First-principles data

As measured, unstrained Ni2MnGa (phase not stated) has a band gap of 0 eV (metallic, no gap). We ran GGA-PBEsol on Ni2MnGa [Fm-3m] (-1.5% uniaxial strain along [111]) and found that its calculated E_gap is 0.00 eV.

In experiments on unstrained SrRuO3 (Pnma), the band gap is 0 eV (a metal, no gap). When orthorhombic SrRuO3 [No. 62] (-2.4% (100) biaxial strain) is calculated with r²SCAN, the calculated E_gap is 0.00 eV.

We ran GGA-PBEsol on rhombohedral Rb2LiOs2O6 [No. 148] and found that its calculated E_gap is 0.00 eV.

When AgCuGa2Se4 [I-4] is calculated with TPSS, the calculated E_gap is 0.27 eV.

We ran HSE06@PBE on W4Se3Te5 [P3m1] (-0.8% biaxial strain in the (0001) plane) and found that its calculated E_gap is 1.08 eV.

We ran HSE on Sn2OF2 [C2/m] (-1.6% biaxial strain in the (100) plane) and found that its calculated E_gap is 3.16 eV.

We ran LAK on orthorhombic MgSeO4 [No. 63] and found that its calculated E_gap is 3.87 eV.

When monoclinic TaVO5 [No. 11] (pressure: 10 GPa) is calculated with r2SCANh, the calculated E_gap is 2.70 eV.

When trigonal W2S3Te [No. 156] is calculated with HSE06@PBE, the calculated E_gap is 0.90 eV.

We ran GGA-PBE on monoclinic Mg10TlAl [No. 5] (using the Mg10TlIn cell parameters) and found that its calculated E_gap is 0.00 eV.

As measured, ScN (Fm-3m) at ambient pressure has a band gap of 0.9 eV. When zinc-blende ScN (pressure: 4.5 GPa) is calculated with PBE0, the calculated E_gap is 4.37 eV.

When tetragonal Mg2CdZnO4 [No. 99] (uniaxial [110] strain of +1.6%) is calculated with PBE0@PBE, the calculated E_gap is 2.85 eV.

We ran HSE06@PBE on trigonal InGaAlN3 [No. 156] (pressure: 3 GPa) and found that its calculated E_gap is 1.95 eV.

When monoclinic CdHgS2 [No. 8] (uniaxial [100] strain of +0.5%) is calculated with AM05, the calculated E_gap is 0.49 eV.

We ran GGA-PBEsol on Zn2Si [Fd-3m] and found that its calculated E_gap is 0.00 eV.

We ran HSE06@PBE on alpha-SnCN2H5I3 [Amm2] (+3% uniaxial strain along [010]) and found that its calculated E_gap is 1.27 eV.

We ran GGA-PBEsol on MgCd3Sn4O8 [P3m1] and found that its calculated E_gap is 0.38 eV.

We ran PBE0@PBE on monoclinic Sn3GeSi2N8 [No. 6] and found that its calculated E_gap is 3.20 eV.

We ran GGA-PBE on TaCrN2 [P-6m2] and found that its calculated E_gap is 0.00 eV.

As measured, unstrained ZrTiO4 (alloy, Pbcn) has a band gap of 3.65 eV (diffuse reflectance at room temperature). We ran AM05 on monoclinic ZrTiO4 [No. 8] (-2.4% (010) biaxial strain) and found that its calculated E_gap is 2.89 eV.

When trigonal Y2Ge2O5 [No. 164] is calculated with PBEsol0, the calculated E_gap is 2.05 eV.

We ran HSE03 on a two-dimensional (2D) nanosheet of HfSnSe2Te2 (using the HfTiSe2Te2 cell parameters) and found that its calculated E_gap is 0.00 eV.

When tetragonal TiTaNbC3 [No. 107] (uniaxial [110] strain of +0.5%) is calculated with GGA-PBE, the calculated E_gap is 0.00 eV.

We ran rev-vdW-DF2 on hexagonal W2MoSnS8 [No. 187] and found that its calculated E_gap is 0.00 eV.